Calculations on ZnSc8Hf6N15 [C2/m] (wavelength: 633, thickness: 10) with DFT-PBEsol yield a colour coordinate a* of -2, a CIELAB b* of -20, a chroma C* of 20, a solar absorptivity of a planar surface of 46 %, a daylight transmittance at a film thickness of 10 nm of 84 % and a width of the energy window where the principal components of Re ε differ in sign of 0.00 eV.

With DFT-HSE06, we obtain for B1 Be2 Cu1 S4 [I$\bar{4}$2m, tetragonal] (temperature: 300) a c-axis lattice thermal conductivity at 300 K from the Boltzmann transport equation with HSE06 of 22.31 W/m-K.

Calculations on the magnesium tin nitride MgSnN$_{2}$ [I$\bar{4}$2d, tetragonal] (temperature: 300) with Boltzmann equation in PET-MAD, on a structure that the potential relaxed and DFT didn't yield a relative coherence contribution to the lattice thermal conductivity at 300 K (BTE, machine-learned potential) of 0.37 %, a τ$_{4ph}$⁻¹/τ$_{tot}$⁻¹ for heat-carrying phonons at T = 300 K (machine-learned potential, Boltzmann equation) of 2.5 %, a phonon mean-free-path at a normalised accumulated thermal conductivity of 0.5 at 300 K (Peierls–Boltzmann equation, ML interatomic potential) of 250.6 nm, an a-axis lattice thermal conductivity at 300 K (BTE, machine-learned potential) of 47.09 W/m-K, a κ$_{L}$ along b at 300 K (BTE, MLIP) of 47.09 W/m-K and a lattice contribution to the c-axis thermal conductivity at 300 K from Boltzmann transport theory with a machine learning potential (MLP) of 53.17 W/m-K.

With DFT-r2SCAN, we obtain for the molybdenum aluminum germanide Mo$_{3}$Al$_{2}$Ge$_{4}$ [C222, orthorhombic] a bulk modulus B$_{0}$ of 176 GPa.

With DFT-r2SCAN, we obtain for ordered MgW$_{0.5}$Mo$_{0.5}$N$_{2}$ [P$\bar{6}$m2, hexagonal] a net spin moment of 0.00 μB/atom.

Calculations on intermetallic Sc$_{2}$TcCu [Pmma, orthorhombic] with DFT-r2SCAN yield a r2SCAN square-wire resistivity ρ (w = 8 nm, T = 300 K, any SOC correction included) of 38.5 uOhm cm, a Drude scattering time τ at 300 K of 9.1 fs, a phonon-limited resistivity at 77 K from the Ziman formula (r2SCAN, including any spin-orbit correction) of 5.90 uOhm cm, a Drude plasma frequency calculated with r2SCAN of 3.86 eV, a r2SCAN phonon-limited temperature coefficient of resistivity α at 300 K with any correction for spin-orbit coupling of 0.360 % per K and a resistivity along the most resistive direction divided by that along the least resistive (r²SCAN, any spin-orbit correction included) of 1.90.

Calculations on As1 N1 Sr1 Th1 [F$\bar{4}$3m, cubic] with r²SCAN+rVV10 yield a net spin moment of 0.00 μB/atom.

With Boltzmann equation in r²SCAN+U, we obtain for Cr2O3 [R-3c] (temperature: 300, grain: 20) (remark: without scattering by spins) a Tr(κ$_{ph}$)/3 at 300 K from the phonon Boltzmann equation at the r2SCAN+U level of 58.24 W/m-K, a κ$_{lat}$ along the lowest-conductivity axis (T = 300 K, BTE, r²SCAN+U) of 53.80 W/m-K, a κ$_{L}$,max/κ$_{L}$,min at 300 K from the r²SCAN+U phonon BTE of 1.25 and an average lattice thermal conductivity at 300 K for a grain size of 20 nm (r2SCAN+U) of 12.7 W/m-K. When Cr2O3 (R-3c) is measured, the thermal conductivity is 0.04 W/(cm K) (solid near its melting point).

Calculations on spinel MgAl$_{2}$S$_{4}$ with DFT-r2SCAN yield a volume per atom of 18.9 Å^3/atom. Experimentally, MgAl2S4 (Pnma) has a volume of 19.10 Å³/atom (diffraction).

Calculations on Bi2 Cs4 Hf1 Te2 Zn1 [Pccm, orthorhombic] with DFT-r2SCAN yield a net spin moment of 0.00 μB/atom.

With DFT-r2SCAN, we obtain for the (0001) surface plane of Bi1 S3 Sb1 [R3m, rhombohedral] a γ$_{surf}$ of 0.03 J/m2.

Calculations on the mercury fluoride HgF$_{2}$ [Fm$\bar{3}$m, cubic] with DFT-HSE06 yield a computed energy gap of 2.90 eV.

With DFT-r2SCAN, we obtain for the (100) surface plane of titanium indium oxide Ti$_{3}$InO [Pm$\bar{3}$m, cubic] a γ$_{surf}$ of 1.50 J/m2.

With DFT-HSE06, we obtain for the titanium ruthenium phosphide TiRuP$_{4}$ [P2/m, monoclinic] an enthalpy of formation of -0.60 eV/atom.

Calculations on the (100) surface of Pt2B [P42/mnm] with DFT-r2SCAN yield a γ$_{surf}$ of 1.32 J/m2.

With DFT-r2SCAN, we obtain for Al2 Ca1 Ga2 N10 Ti5 [P3m1, trigonal] (spin-orbit: if heavy) an Allen-Dynes logarithmic average frequency ω$_{ln}$ (r2SCAN, any SOC correction included) of 25.8 meV, a London magnetic penetration depth of the defect-free crystal (r2SCAN plus any SOC correction) of 92 nm, a coherence length ξ of the defect-free superconductor from r2SCAN, with any correction for spin-orbit interaction of 13 nm, a r2SCAN Fermi-surface spread of the superconducting gap Δ$_{k}$, including any spin-orbit correction of 26 % and a λ × mean-squared phonon energy from r2SCAN (SOC correction included, if any) of 1275 meV².

Calculations on As2 Ge3 Hg1 Si4 [P$\bar{3}$m1, trigonal] with r²SCAN+rVV10 yield a G-modulus of 27 GPa and a Young's modulus E of 66 GPa.

Calculations on the nickel platinum oxide NiPtO$_{3}$ [R3c, rhombohedral] with r²SCAN+U yield a theoretical density of 9.61 g/cm³ and a decomposition energy (negative if stable) of 21 meV atom⁻¹.

Calculations on O3 Si1 Sn5 [P2$_{1}$, monoclinic] with DFT-PBEsol yield a net spin moment of 0.00 μB/atom.

With r²SCAN+rVV10, we obtain for the barium cadmium selenide Ba$_{2}$CdSe$_{3}$ [Pnma, orthorhombic] (temperature: 300) a r2SCAN Boltzmann-transport lattice thermal conductivity κ$_{l}$ along the best-conducting direction at 300 K of 1.92 W/m-K, a mean κ$_{lat}$ at 300 K with no phonon–isotope scattering (r2SCAN phonon BTE) of 1.41 W/m-K, a fractional four-phonon contribution to the inverse lifetime of heat-carrying phonons at 300 K from Boltzmann transport theory at the r2SCAN level of 7.5 %, a phonon MFP at 50% of cumulative κ$_{L}$ at 300 K from the Boltzmann transport equation with r2SCAN of 20.7 nm, a lattice contribution to the thermal conductivity along a at 300 K (Boltzmann transport, r2SCAN functional) of 1.22 W/m-K and a phonon thermal conductivity along b at 300 K from r²SCAN Boltzmann transport calculations of 1.92 W/m-K.

With DFT-r2SCAN, we obtain for the titanium niobium germanide TiNbGe$_{4}$ [F222, orthorhombic] a net spin moment of 0.00 μB/atom.

Calculations on ordered CdTe$_{0.5}$S$_{0.5}$ [R3m, rhombohedral] (carriers: both) with HSE06 with spin-orbit coupling where it matters, at 300 K yield a conduction-band DOS effective mass from HSE06 of 0.13 m_e and a hole density-of-states effective mass (HSE06) of 0.49 m_e.

Calculations on the lithium platinum germanide Li$_{2}$PtGe$_{2}$ [R$\bar{3}$m, rhombohedral] with DFT-r2SCAN yield a volume per atom of 14.3 Å^3/atom.

Calculations on the magnesium platinum oxide Mg$_{2}$Pt$_{3}$O$_{8}$ [R3m, rhombohedral] with DFT-r2SCAN yield an enthalpy of formation of -1.31 eV/atom.